{"compound": "InGaSTe", "space_group": "Pm", "system": "neutral In monovacancy (next to 1 In and 3 Te), supercell of 32 atoms", "method": "GAM", "maximum local spin moment [μB]": 0.127}
{"compound": "InGaAl₄As₆", "space_group": "Pm", "system": "neutral Ga-on-As antisite defect (site 5 of 6), supercell of 24 atoms", "method": "r2SCAN", "remark": "doubtful", "calculated widest DOS gap near the Fermi level EF [eV]": 0.701}
{"compound": "NaAlSe2", "space_group": "I-42d", "system": "(110) surface, 7.0 Å film", "method": "rev-vdW-DF2", "remark": "doubtful: it includes the strain energy of another functional's geometry", "γ_surf [J/m²]": 0.53}
{"compound": "Y₃CoAl₃Sn₂", "space_group": "P31m", "system": "neutral Al monovacancy, 27-atom cell, chemical potentials of the pure elements", "method": "HSE06", "remark": "doubtful: it includes the strain energy of another functional's geometry", "defect formation energy [eV]": 2.16}
{"compound": "Y5ZrSb6", "space_group": "C2/m", "method": "HSE06", "calculated bandgap energy [eV]": 0.00}
{"compound": "CuAl2-type FeGe₂", "system": "Na at the Ge position, site fraction 1/16", "method": "HSE06", "near-Fermi-level density of states (DOS, window half-width ≈ 0.4 eV) [states/eV per atom]": 0.263, "spin polarization P close to the Fermi level [%]": 6.60, "M_tot per cell [μB]": 17.39, "maximum local spin moment [μB]": 2.667}
{"compound": "TiTaMoIr", "system": "(110) slab, thickness ≈ 9 Å, Rh substituted for the outermost Ir", "method": "HSE06", "workfunction [eV]": 4.61}
{"compound": "KYO2", "space_group": "P63/mmc", "system": "(11-20) surface, 8.6 Å film", "method": "LDA", "electron affinity (EA) [eV]": 1.33}
{"compound": "YGaN₂", "space_group": "P3m1", "system": "Sr at the Y position, site fraction 1/9", "method": "PBEsol", "M_tot per cell [μB]": 0.998, "maximum local spin moment [μB]": 0.347}
{"compound": "FeIr₂Pt(100) surface", "space_group": "I4̄m2", "system": "slab thickness = 7.6 Å", "method": "PBEsol", "γ_surf [J/m²]": 2.84}
{"compound": "ZrTi₃Ge₃Si₅", "space_group": "P2", "system": "Ga at the Ge position (next to 2 Ge, 7 Si, 3 Ti and 2 Zr), site fraction 1/9", "method": "r2SCAN+D3(BJ)", "near-Fermi-level density of states (DOS, window half-width ≈ 0.4 eV) [states/eV per atom]": 0.364}
{"compound": "RbH", "space_group": "Pm3̄m", "system": "Cs at the Rb position, site fraction 1/16", "method": "HSE06", "calculated widest DOS gap near the Fermi level EF [eV]": 3.200, "calculated energy gap between occupied and unoccupied states [eV]": 3.200, "experiment": "undoped RbH (Fm-3m): band gap 4.91 eV (powder, optical transmission)"}
{"compound": "Li₄MoO₅", "space_group": "P1̄", "system": "Se at the O position (site 1 of 5), site fraction 1/20", "method": "HSE06", "calculated widest DOS gap near the Fermi level EF [eV]": 2.664, "calculated energy gap between occupied and unoccupied states [eV]": 2.664}
{"compound": "FrLiHgSe₂", "space_group": "I4̄m2", "method": "PET-MAD-S 1.6 (machine-learned potential)", "lowest optical-branch frequency at the BZ center (negative for an imaginary mode) [cm^-1]": 38.38}
{"compound": "MgSc₂SnO₆", "system": "(101̄0) slab, around 9 Å in thickness, indices relative to the ordered structure's axes, outermost Sc exchanged for Al", "method": "r2SCAN", "electron affinity (EA) [eV]": 4.77}
{"compound": "HfTiPd₄O₁₂", "space_group": "C2/m", "method": "HSE06", "volume per atom [Å3/atom]": 10.6}